Simulation summary

## CaSrTi2O6 (space group P4/mmm)
PBE results
min. optical phonon freq. at Γ (imag. as negative): -139.0 cm^-1
relative permittivity ε_r (electronic contribution, averaged over directions): 6.321
long-wavelength index of refraction (isotropic average): 2.514
birefringence Δn (n_e − n_o): 0.000

## HgZnS2 (space group P3m1)
PBEsol results
min. optical phonon freq. at Γ (imag. as negative): 36.80 cm^-1

## WNi (space group P4/mmm), (001) biaxial strain, ε = -0.8%
r²SCAN results
min. optical phonon freq. at Γ (imag. as negative): 173.8 cm^-1

## LaLuAl2O6 (space group I-42m)
CHGNet 0.3.0 (machine-learned potential) results
min. optical phonon freq. at Γ (imag. as negative): -134.0 cm^-1

## ZrNbN2 (space group P-6m2), uniaxial strain ∥ [11-20]: +4.5%
r²SCAN results
min. optical phonon freq. at Γ (imag. as negative): 133.7 cm^-1

## zinc-blende BeSe (space group F-43m), +1.5% shear strain between [110] and [001]
PBEsol results
min. optical phonon freq. at Γ (imag. as negative): 503.9 cm^-1
relative permittivity ε_r (electronic contribution, averaged over directions): 6.122
long-wavelength index of refraction (isotropic average): 2.474
experimental value: unstrained BeSe (F-43m): electronic permittivity 6.1

## germanium carbide (GeC), ultrathin sheet, uniaxial Δa/a_0 = +1.6%, with a the shortest lattice vector
GFN1-xTB (tight binding) results
min. optical phonon freq. at Γ (imag. as negative): 230.6 cm^-1

## SrBaZr2O6 (space group P4/mmm)
CHGNet 0.3.0 (machine-learned potential) results
min. optical phonon freq. at Γ (imag. as negative): -97.39 cm^-1